First-principles data

We ran CHGNet 0.3.0 (machine-learned potential) on LaNi2O6Ta (space group R3, #146) and found that its bulk modulus is 120 GPa.

When a 2D form of ordered W0.5Mo0.5O3 (in-plane εxx = εyy = +1%) is calculated with PBEsol, the energy relative to the unstrained cell is 2.055 meV/atom and the mean in-plane stress, positive in tension is 2.144 N/m.

When HfNbS3Te (space group P3m1, #156) (uniaxial strain ∥ [1-100]: -1.5%) is calculated with revTPSS, the density of states within about 0.2 eV of the Fermi level is 0.562 states/eV per atom.

We ran r²SCANh on Ag2HfSO6 (space group Fm-3m) and found that its calculated smallest direct gap is 4.006 eV.

When Mn2ScZn4 (space group I4/mmm, #139) is calculated with HISS (remark: not the ground state), the calculated band gap is 0.00 eV.

We ran HSE06 on NNbTi (space group P4/nmm, #129) and found that its calculated band gap is 0.00 eV.

We ran WC on BaO6SbV (space group P312, #149) and found that its hole mass (harmonic mean over directions) is 1.953 m_e.

When AlO2Tl (space group Ima2, #46) (fixed TlGaO2 cell) is calculated with PBEsol, the calculated band gap is 2.66 eV.

When PbPd (space group Pnma, #62) is calculated with PBEsol, the calculated band gap is 0.00 eV.

When Cu5Ta (space group C2/m, #12) is calculated with PBEsol, the reflectance at 589 nm is 59.94 %, the refractive index at 589 nm is 2.632, the extinction coefficient at 589 nm is 3.618, the refractive index at 193 nm is 1.428 and the extinction coefficient at 193 nm is 2.056.

We ran PBEsol on Al5TaTi4 (space group P4/mmm, #123) and found that its formation energy is -0.37 eV/atom.

When SeTa2 (space group P4/nmm, #129) ((001) plane strained biaxially by -2%) is calculated with vdW-DF, the density of states within about 0.2 eV of the Fermi level is 0.684 states/eV per atom.

We ran evGW0@PBEsol on Al3B3N3P2Sb (space group P31m, #157) ((0001) plane strained biaxially by +1.5%) and found that its calculated smallest direct gap is 1.349 eV and its median energy of the optical transitions is 6.462 eV.

When In3AsSb2 (space group P-3m1) is calculated with r²SCAN, the lattice constant a is 4.167 Å, the lattice constant c is 21.12 Å, the density is 6.934 g/cm³, the mean distance to the nearest neighbour is 2.943 Å, the shortest distance from Sb to its first shell of neighbours is 3.001 Å and the longest distance from Sb to its first shell of neighbours is 3.096 Å.

We ran HSE06+D3(BJ) on CN6O (space group Pnma, #62) ((001) plane strained biaxially by +2.25%) and found that its calculated band gap is 4.91 eV.

When Au3CsRb2Sb2 (space group R-3m, #166) is calculated with HSE12, the onset of strong absorption (10 per μm) is 2.431 eV, the reflectance at 589 nm is 30.16 %, the refractive index at 589 nm is 3.435, the extinction coefficient at 589 nm is 0.076, the refractive index at 193 nm is 1.245 and the extinction coefficient at 193 nm is 1.261.

We ran r²SCAN+D3(BJ) on F3Rn (space group P21/c, #14) (fixed XeF3 cell) (remark: doubtful) and found that its hole mass (harmonic mean over directions) is 4.650 m_e.

When Al3Mg3O14Si2Ta (space group P321, #150) is calculated with SCAN, the calculated band gap is 4.87 eV.

When I6Pb2Sn (space group R-3m, #166) is calculated with HSE06, the calculated band gap is 2.64 eV.

We ran OFR2 on ordered Mg0.875Cd0.125 (space group P-6m2, #187) (remark: doubtful) and found that its density of states within about 0.2 eV of the Fermi level is 0.301 states/eV per atom.

We ran SevenNet-0 (machine-learned potential) on CdO6SrTaY (space group F-43m, #216) and found that its volume is 14.4 Å³/atom.

We ran PBEsol on Na3MoO4 (space group I-42m) (on the lattice of Na3CrO4) and found that its largest spin moment on one atom is 0.601 μB.

We ran HSE06 on CrMn3V2 (space group R-3m, #166) and found that its calculated band gap is 0.00 eV.

We ran r²SCAN on Ag6GeO8S (space group I41/amd, #141) (applied [100]–[001] shear of +4.5%) and found that its mean distance to the nearest neighbour is 1.858 Å, its shortest distance from S to its first shell of neighbours is 1.480 Å and its longest distance from S to its first shell of neighbours is 1.484 Å.

We ran PBEsol on Cu4MgTi3 (space group R-3m, #166) and found that its transverse speed of sound in a polycrystal is 2.655 km/s and its elastic Debye temperature is 367.1 K.

We ran DD-r²SCANH on C6H4BrNO2 (space group P1, #1) (at 2 gigapascals) and found that its calculated band gap is 5.44 eV.

When Ba2LaAcO4I2 (space group Pm) (Amm2 order with 53% unlike pairs) is calculated with PBEsol, the volume is 25.6 Å³/atom.

When C16H8N2 (space group P-1) (at 1 GPa) is calculated with r²SCAN+D4, the volume is 9.5 Å³/atom. In experiments on C16H8N2 (P-1) at ambient pressure, the volume is 10.38 Å³/atom (103 K, diffraction).

We ran sX-LDA on CsInBiH (space group P3m1) (-1% biaxial strain in the (0001) plane) and found that its median energy of the optical transitions is 2.497 eV.

When PtPdSi2 (space group P4/mmm) is calculated with TM, the density of states within about 0.2 eV of the Fermi level is 0.345 states/eV per atom, the mean Fermi velocity is 8.801 10⁵ m/s and the energy relative to the Fm-3m structure is 23.69 meV/atom.

We ran PBEsol on ordered In0.75Ga0.25As0.75P0.25 (space group P4/mmm, #123) and found that its density of states within about 0.2 eV of the Fermi level is 0.537 states/eV per atom.

We ran HSE06 on AuInNi2Sn4 (space group P-3m1, #164) ((11-20) plane strained biaxially by +1%) and found that its density of states within about 0.2 eV of the Fermi level is 0.364 states/eV per atom, its energy relative to the unstrained cell is 2.197 meV/atom and its mean in-plane stress, positive in tension is 1.551 GPa.